Computed values

r2SCAN run on Fe2Co5Ge (Pbam), Sb substituting for Ge, 1 in 4 finished: density of states within about 0.4 eV of the Fermi level = 0.604 states/eV per atom, spin polarisation near the Fermi level = -47.84 %, net spin moment of the cell = 54.84 μB, largest spin moment on one atom = 3.062 μB
r2SCAN run on NaSr3Sb2H (Immm) finished: lattice constant a = 4.762 Å, lattice constant b = 4.947 Å, lattice constant c = 17.64 Å, density = 4.239 g/cm³, mean distance to the nearest neighbour = 2.873 Å, shortest distance between two atoms = 2.381 Å
PBEsol run on Ta2O5 (Cmmm), Na-for-Ta substitution (Na_{Ta}), 1 in 8 (remark: doubtful) finished: net spin moment of the cell = 0.444 μB, largest spin moment on one atom = 0.555 μB
LDA run on m-LaNbO4, Ga-for-Nb substitution (Ga_{Nb}), 1 in 4 finished: net spin moment of the cell = 2 μB, largest spin moment on one atom = 0.473 μB
r2SCAN run on ZnIn7 (Fm-3m), Mg-for-Zn substitution (Mg_{Zn}), 1 in 4 finished: substitution energy = -0.72 eV
r2SCAN run on ordered Cs1.5Rb0.5CdPb (Pm) finished: energy of mixing from Cs2CdPb and Rb2CdPb in the Cmcm structure = 2.179 meV/atom
r2SCAN run on epsilon-InSe, Pd-for-Se substitution (Pd_{Se}) (site 1 of 2), 1 in 16 finished: calculated widest gap near the Fermi level = 1.004 eV, calculated gap between filled and empty levels = 1.004 eV [experiment: undoped InSe (P-6m2): band gap 1.31 eV (4 K, near-band-edge photoluminescence peak)]
PBEsol run on Ba4Mg3 (I4/mmm), (101) face, 4.2 Å film finished: surface energy = 0.52 J/m²